{"formula": "Nb2ZrSe6 (niobium zirconium selenide)", "sg": "C2/m, monoclinic", "xc": "r²SCAN+D3(BJ)", "mean distance d_avg of the 6 nearest atoms from the Zr site [Å]": 2.665}
{"formula": "monoclinic ZrO2", "sg": "P21/c", "xc": "hybrid DFT (HSE06)", "volume per atom [A^3/atom]": 12, "experimental value": "volume 11.73 Å³/atom (298 K, diffraction)"}
{"formula": "TiCoNi2Ge2 (titanium cobalt nickel germanide)", "sg": "P4mm, tetragonal", "xc": "LDA+SOC", "magnetic moment per atom [μ_B/atom]": 0.2}
{"formula": "TaMo2B2 (tantalum molybdenum boride)", "sg": "P4/mbm, tetragonal", "xc": "LDA (VWN)", "N(E) within ~0.2 eV of E_F [states/eV per atom]": 0.496}
{"formula": "Ti5Zn2Al", "sg": "I4/mmm", "xc": "DFT-PBEsol", "bulk modulus [GPa]": 120}
{"formula": "Ba2Ca2AsBiS", "sg": "I4mm, tetragonal", "case": "fixed Ba2Ca2SbBiS cell", "xc": "HSE03", "calculated minimum direct band gap [eV]": 0.944}
{"formula": "Nb2CrMn", "sg": "Fm-3m", "xc": "SevenNet-l3i5 (machine-learned potential)", "bulk modulus [GPa]": 244}
{"formula": "Sr2AlBiO6 (strontium aluminum bismuth oxide)", "sg": "I4/m, tetragonal", "xc": "WC", "remark": "doubtful", "directionally averaged hole effective mass (harmonic mean) [m_0]": 1.243}
{"formula": "Cd5ZnSTe5", "sg": "P3m1, trigonal", "xc": "Stillinger-Weber (force field)", "softest optical mode frequency at q = 0 (negative if unstable) [cm-1]": 26.09}
{"formula": "MoW6", "sg": "C2/m", "xc": "DFT-PBEsol", "N(E) within ~0.2 eV of E_F [states/eV per atom]": 0.487}
{"formula": "Ruddlesden-Popper Ba2ZrO4", "sg": "I4/mmm", "case": "+3% shear strain between [001] and [100]", "xc": "GLLB-SC", "remark": "doubtful", "effective mass of electrons [m_0]": 0.63}
{"formula": "ordered Ga0.4Al0.6As", "sg": "Cm, monoclinic", "xc": "DFT-PBEsol", "calculated minimum direct band gap [eV]": 1.264}